compound & space group & system & method & calculated energy band gap [eV] & measured \\
\hline
tetragonal InMg$_2$NaSe$_4$ & #121 & (100)-oriented surface, film 12.5 angstroms in thickness & HISS & 2.5 & - \\
tetragonal In$_5$ZnMg$_4$ & #123 & (110)-oriented surface, film 4.5 angstroms in thickness & hybrid DFT (HSE06) & 0.0 & - \\
triclinic Mo$_2$Se$_3$Te & #2 & - & HISS & 0.0 & Mo2Se3Te (alloy, P63/mmc): optical gap 1.42 eV (1 layer, photoluminescence peak) \\
Pt3PdNi4 & P4mm & (110) surface, 9.5 Å film & DFT (PBEsol) & 0.0 & - \\